Calculations on olivine-type CaYGaO₄ [No. 62] with r2SCAN yield a bulk modulus of 129 GPa.
Calculations on Tc₃Ni₉Ga₃Al [No. 123] with r2SCAN yield a bulk modulus of 207 GPa.
With r²SCAN+rVV10, we obtain for NbAs [No. 109] a bulk modulus of 176 GPa. Experimentally, it has a bulk modulus of 179.6 GPa (tetragonal, powder, 300 K, high-pressure XRD).
With r2SCAN, we obtain for ScRuAl [No. 129] a bulk modulus of 115 GPa.
With r2SCAN, we obtain for LaAuCd [P-62m] a bulk modulus of 74 GPa.
Calculations on olivine-type NaHoGeO₄ with r2SCAN yield a bulk modulus of 100 GPa.
With r2SCAN, we obtain for Ti2Zn2Al [I4/mmm] a bulk modulus of 112 GPa.
With LDA, we obtain for CaB₄ [No. 127] a bulk modulus of 157 GPa.
With r2SCAN, we obtain for scheelite GdVO₄ a bulk modulus of 151 GPa. As measured, GdVO4 (I41/amd) has a bulk modulus of 114.6 GPa (powder, ultrasonic measurements).
Calculations on AgIn₃₁P₃₂ [No. 215] with r²SCAN+rVV10 yield a bulk modulus of 70 GPa.
Calculations on Pb₃GeS₄ [No. 6] with r2SCAN yield a bulk modulus of 30 GPa.
Calculations on Ti₄ZnGe₇ [No. 119] with r2SCAN yield a bulk modulus of 119 GPa.